DFT results

We ran PET-OMAD-S+D3(BJ) (machine-learned potential) on Ga7AlTeSe7 (P3m1, No. 156) (at 4 GPa) and found that its atomic volume is 22 Å3/atom. We ran SevenNet-0 (machine-learned potential) on TiMoTaO6 (P-31c, No. 163) (+1.5% uniaxial strain along [11-20]) and found that its atomic volume is 12 Å3/atom. We ran MACE-MPA-0 (machine-learned potential) on HfRuFeGe (F-43m, No. 216) and found that its atomic volume is 14 Å3/atom. We ran rMS-RPBEl on Rb3CsAg2Bi2 (Pm) and found that its atomic volume is 45 Å3/atom. We ran PBEsol on HgSnBi2 (Fm-3m, No. 225) (at 3 GPa) and found that its atomic volume is 26 Å3/atom. When kyanite (Al2SiO5) (P-1, No. 2) (+1% biaxial strain in the (001) plane) is calculated with r2SCAN, the atomic volume is 9 Å3/atom. Measurements on unstrained Al2SiO5 (P-1) find a volume of 9.17 Å³/atom (298 K, diffraction). We ran PET-OMat-S (machine-learned potential) on IrNi4 (Immm) and found that its atomic volume is 12 Å3/atom. When CsHg (P-1) is calculated with vdW-DF3-opt2, the atomic volume is 46 Å3/atom. When LaNiO3 (Imma) is calculated with r2SCAN, the atomic volume is 11 Å3/atom. In experiments on LaNiO3 (R-3c), the volume is 11.25 Å³/atom (diffraction). We ran LAK on NbPbAs (P4/nmm, No. 129) and found that its atomic volume is 22 Å3/atom. We ran PET-OMat-S (machine-learned potential) on Lu4ScCd5 (P4/mmm, No. 123) and found that its atomic volume is 24 Å3/atom. When PdPt2Al4 (C2/m, No. 12) is calculated with SevenNet-0 (machine-learned potential), the atomic volume is 16 Å3/atom.